Simulation summary

1. FeGaO2F2 (I41md): r2SCAN+U maximum on-site magnetic moment 3.86 μ_B, magnetisation μ0M 0.00 T, energy by which FM order is favored over the best competing order -193.9 meV per magnetic atom
2. K₄Fe₃Cl₁₂ (I4/mmm): r2SCAN+U+rVV10 maximum on-site magnetic moment 3.96 μ_B, magnetisation μ0M 0.00 T, energy by which FM order is favored over the best competing order -164 meV per magnetic atom
3. BaSbO3 (Fm-3m): r2SCANh average volume per atom 15.2 Å³/atom
4. RaBr2 (Pnma): r2SCAN+rVV10 magnetization M 0.00 μ_B/atom
5. Li₂Th₃Sb₂O₄ (I4/mmm): PBEsol magnetization M 0.00 μ_B/atom
6. V₅W₅Ge₂C₈ (R3m), no spin: r2SCAN calculated energy band gap 0.00 eV
7. Li₅Zr₆As₈ (R-3m): r2SCAN bulk modulus K 87 GPa
8. LiNiFeO₃ (C2): r2SCAN+U crystal density 5.24 g/cc, signed distance to the hull of all other phases (positive above) 7 meV atom⁻¹
9. Sr₃MgPbSn (Pmc2₁): HSE06 formation enthalpy -0.61 eV/atom
10. SrCrSiO₄ (C2/c): r2SCAN+U calculated min. direct gap 3.13 eV
11. Cs2KMnO4 (P21/m): r2SCAN crystal density 4.13 g/cc, signed distance to the hull of all other phases (positive above) -11 meV atom⁻¹, cohesive energy (E_coh) 4.00 eV/atom
12. BaMg5Sb4 (I-4m2): DD-r2SCANH with spin-orbit coupling energy by which the lowest direct gap exceeds the band gap with the DD-r2SCANH functional 0.00 eV
13. half-Heusler CoMnTe: r2SCAN calculated energy band gap 0.00 eV
14. Ca₄OF₆ (P4₂/nmc): r2SCAN formation enthalpy -4.03 eV/atom
15. K₂Mn₃Br₈ (R-3m): r2SCAN+U+rVV10 (remark: the magnetic order is undecided) magnetization M 1.15 μ_B/atom
16. SrZnF₄ (I4₁/a): a Pourbaix diagram (r2SCAN, with tabulated energies of ions and oxides) maximum fraction of atoms other than O and H dissolved or released as gas at pH 5 to 9 and 0.6 to 1 V 100 %, volume ratio of oxygen-containing solid products to the parent phase at its least stable point within pH 5 to 9 and 0.6 to 1 V 0.3, largest thermodynamic driving force for aqueous decomposition ΔG_pbx from 0.6 to 1 V at pH 5 to 9 0.28 eV/atom, log₁₀ S_max (solubility S in mol kg⁻¹, pH 5 to 9, E = 0.6 to 1 V) 0.00